## tetragonal Rb2FeF5 (P4/mmm), uniaxially strained by +3% along [001]
LDA results
calculated electronic band gap: 0.82 eV

## orthorhombic C2Cl4N3P (Cmcm), biaxially strained by +1.5% in the (010) plane
r²SCAN+D3(BJ) results
strain energy per atom: 0.498 meV atom⁻¹
mean in-plane stress (negative in compression): 0.253 GPa

## V5Ta (P-62m)
WC results
remark: doubtful: it includes the strain energy of another functional's geometry
formation enthalpy: 0.30 eV/atom

## tetragonal Zr4Pd4In2BiSb (I-4)
GGA-PBEsol results
volume: 21.2 Å³/atom

## tetragonal MgNi5Sn (P4/mmm)
r²SCAN results
density: 7.783 g/cm3
mean nearest-neighbour (NN) spacing: 2.512 Å
length of lattice vector a: 3.534 Å
c-axis lattice parameter: 7.457 Å
average distance from the Ni site to the atoms in its nearest-neighbour shell: 2.536 Å

## trigonal NbV3CN3 (P3m1)
PET-OMat-S (machine-learned potential) results
c44: 186.6 GPa
Poisson's ratio from the Hill-averaged bulk and shear moduli: 0.238
longitudinal sound velocity vl (polycrystalline): 9.324 km/s
S-wave velocity of the polycrystalline material: 5.466 km/s
θD from elastic constants: 852.4 K

## AlBr2I (C2/m)
HSE06+D3 results
calculated electronic band gap: 4.05 eV

## MoO2 (Pa-3), +2.4% shear strain between [001] and [110]
r²SCAN results
mean nearest-neighbour (NN) spacing: 2.035 Å
minimum first-shell distance around Mo: 2.029 Å
maximum first-shell Mo–neighbour separation r_max: 2.065 Å

## triclinic C10H2F4O2S (P-1)
evGW@r²SCAN results
calculated smallest valence-to-conduction band gap at the same k-point: 6.282 eV

## monoclinic Fe3Pd8 (C2/m)
GGA-PBEsol results
remark: without LO-TO splitting
highest-frequency Γ mode without LO–TO splitting: 224 1/cm

## ZrTiSi4 (P-1), +3% shear strain between [100] and [010]
N12-SX results
mean density of states in a window of roughly ±0.4 eV centred on EF: 0.222 states/eV per atom

## orthorhombic MoO3 (Cmcm), biaxially strained by -1.6% in the (100) plane
LDA results
strain energy per atom: 4.555 meV atom⁻¹
mean in-plane stress (negative in compression): -3.980 GPa

## orthorhombic Ca2PdPtAu2Al4 (Amm2)
r²SCAN+SOC results
remark: doubtful: it includes the strain energy of another functional's geometry
formation enthalpy: -0.83 eV/atom

## rhombohedral ordered ZnS0.5Te0.5 (R3m)
GGA-PBEsol results
remark: without LO-TO splitting
highest-frequency Γ mode without LO–TO splitting: 298 1/cm

## trigonal Cu2VAlO4 (P-3m1)
HSE06 results
calculated electronic band gap: 0.00 eV

## CoSnF6 (R-3)
N12 results
volume: 13.9 Å³/atom
measured: volume = 13.65 Å³/atom (diffraction)